[SevenNet-0 (machine-learned potential)] Cs2AuP [No. 63] (remark: doubtful: it relaxed to a cell whose proportions differ from the given one's by over 8%): cell volume per atom = 36 Å³/atom
[DFT-PBEsol] Rh2CoSe6 [No. 12]: cell volume per atom = 18 Å³/atom
[DFT (r2SCAN)] Zn9Te2SeC9 [No. 189]: cell volume per atom = 14 Å³/atom
[DFT (r2SCAN)] SrCaMg2Ag4 [No. 25], -1.2% isotropic strain within the (010) plane: cell volume per atom = 24 Å³/atom
[PET-OMat-S (machine-learned potential)] CrRh2S4 [No. 227]: cell volume per atom = 18 Å³/atom
[PET-OMat-S (machine-learned potential)] Sr3SnH2 [No. 63]: cell volume per atom = 27 Å³/atom
[DFT-PBEsol] Nb5Se4 [No. 87]: cell volume per atom = 18 Å³/atom
[r²SCAN+D3(BJ)] Se (selenium) [No. 20] (remark: doubtful: it relaxed to a cell whose proportions differ from the given one's by over 8%): cell volume per atom = 29 Å³/atom [measured: Se (P21/c): volume = 29.25 Å³/atom (150 K, diffraction)]
[DFT-PBEsol] Cu2SnSiP4 [No. 42]: cell volume per atom = 19 Å³/atom
[DFT (LDA)] TiSe2 (titanium diselenide) [No. 194]: cell volume per atom = 20 Å³/atom [measured: TiSe2 (P-3m1): volume = 21.60 Å³/atom (diffraction)]
[Stillinger-Weber (force field)] CdZn2SeTe2 [No. 156], uniaxial strain ε = +1.5% along [11-20]: cell volume per atom = 28 Å³/atom
[PET-OMAD-S (machine-learned potential)] AgCu2Al [No. 6], uniaxial strain ε = +2.4% along [010]: cell volume per atom = 14 Å³/atom
[hybrid DFT (HSE06)] YCr2AlO6 [No. 146], R3 atomic arrangement with 100% mixed pairs: cell volume per atom = 10 Å³/atom
[hybrid DFT (HSE06)] Ba4Al6O12Te [No. 217]: cell volume per atom = 19 Å³/atom
[DFT (r2SCAN)] InAl4P2As3 [No. 44]: cell volume per atom = 23 Å³/atom
[DFT (r2SCAN)] Cu2CoHfSe4 [No. 121]: cell volume per atom = 23 Å³/atom